- cinnabar (HgS) [No. 154], -1.5% (11-20) biaxial strain: rev-vdW-DF2 volume 24.1 Å³/atom [observed: unstrained HgS (P3221): volume 23.55 Å³/atom (diffraction)]
- cubic MgTaCo2 [No. 225]: PET-OMat-S (machine-learned potential) bulk modulus 165 GPa
- Fe4CoAl2 [R-3m]: PBEsol+DMFT largest lasting moment of a d shell in the paramagnet 1.848 μB, largest instantaneous moment of a d shell 2.346 μB
- monoclinic TaW3S5Se3 [No. 8], +2% (100) biaxial strain: r2SCAN+D3(BJ) lattice constant a 25.58 Å, lattice constant b 3.325 Å, lattice constant c 5.759 Å, density 7.852 g/cm³, mean distance to the nearest neighbour 2.454 Å, shortest distance from S to its first shell of neighbours 2.413 Å
- AgInTeS [I212121], -1% uniaxial strain along [100]: DFT (r2SCAN) theoretical band gap 0.66 eV
- rhombohedral Ga3Al5As3Sb5 [No. 160]: DFT (LDA) (remark: doubtful: it includes the strain energy of another functional's geometry) formation energy -0.22 eV/atom
- triclinic C9H6FNO3Se [No. 2]: r2SCAN+D3(BJ)-ATM theoretical smallest direct gap 3.159 eV
- Gd3Si2 [P4/mbm]: PET-OMat-S (machine-learned potential) bulk modulus 57 GPa
- tetragonal Ba2Au4InSi3 [No. 115]: hybrid DFT (HSE06) lowest optical phonon at the zone centre (negative if imaginary) 41.27 cm⁻¹
- TiV3Sn2Ge2 [P3m1]: DFT (r2SCAN) (remark: doubtful) density 6.701 g/cm³, mean distance to the nearest neighbour 2.557 Å, lattice constant a 3.540 Å, lattice constant c 13.32 Å, mean distance from the Sn site to its 6 nearest neighbours 2.796 Å
- trigonal HfSn2WSe8 [No. 156]: LDA+SOC theoretical band gap 0.00 eV
- triclinic C10H8Br2Cl2N2Pt [No. 2]: r2SCAN+D3(BJ) lattice constant a 3.939 Å, lattice constant b 8.304 Å, lattice constant c 10.13 Å, density 3.012 g/cm³, mean distance to the nearest neighbour 1.327 Å, shortest distance from C to its first shell of neighbours 1.080 Å